First-principles data

hafnium zirconium nitride HfZr₅N₆ (C2/m), (010) in-plane biaxial strain of +1.5% by DFT-r2SCAN => lattice constant a 17.08 angstrom, unit-cell parameter b 3.199 angstrom, length of lattice vector c 5.691 angstrom, density 8.143 g/cm^3, mean NN distance 2.278 angstrom, minimum distance from Hf to its nearest neighbors 2.249 angstrom
intermetallic Mo₃Ag (Pm-3m) by DFT-r2SCAN => DOS within ~0.2 eV of E_F 0.556 states/eV per atom, average v_F 6.774 10⁵ m/s
gray selenium (Se) by r²SCAN+rVV10 => harmonic mean of the directional hole effective masses 0.376 m_e [measured: hole mass 1.4 m_e (trigonal, density-of-states)]
Pd4Pt2Si3 (Amm2), on the lattice of Pd4Ni2Si3 by DFT-PBE => DOS within ~0.2 eV of E_F 0.172 states/eV per atom
manganese telluride MnTe (P6₃/mmc), +3% biaxial strain in (11-20), no Poisson relaxation by DFT-r2SCAN => computed band gap 0.32 eV [measured: MnTe (P63/mmc): band gap 1.3 eV (roughly, an indirect gap, at liquid-helium temperature, on a bulk sample)]
barium lead zirconium oxide BaPbZr₂O₆ (Pmm2), at a pressure of 2.5 GPa by DFT-PBE => atomic volume 14.8 Å^3/atom
intermetallic PtPb₂ (P-3m1) by PBE+D3(BJ) => atomic volume 25.8 Å^3/atom
tantalum tungsten molybdenum nitride TaW₂Mo₃N₆ (P3m1), (11-20) in-plane biaxial strain of -0.75% by DFT-PBEsol => computed band gap 0.00 eV
thallium bismuth chloride TlBiCl₄ (Cmmm) by DFT-PBEsol => atomic volume 34.4 Å^3/atom
LaNbO4 (P-4m2) by DFT-PBE => ΔE_f -2.83 eV per atom
GeSi₄C (P3m1) by DFT-PBEsol => lattice constant a 3.611 angstrom, length of lattice vector c 9.055 angstrom, density 3.199 g/cm^3, mean NN distance 2.135 angstrom, minimum distance from Si to its nearest neighbors 1.903 angstrom, distance from Si to its farthest first-shell neighbor 2.377 angstrom
α-Zr (P6₃/mmc), +2.25% shear, axes [0001] and [1-100] by DFT-PBE => DOS within ~0.2 eV of E_F 1.029 states/eV per atom, average v_F 3.198 10⁵ m/s, ΔE vs. the undeformed cell 0.935 meV per atom, τ 0.580 GPa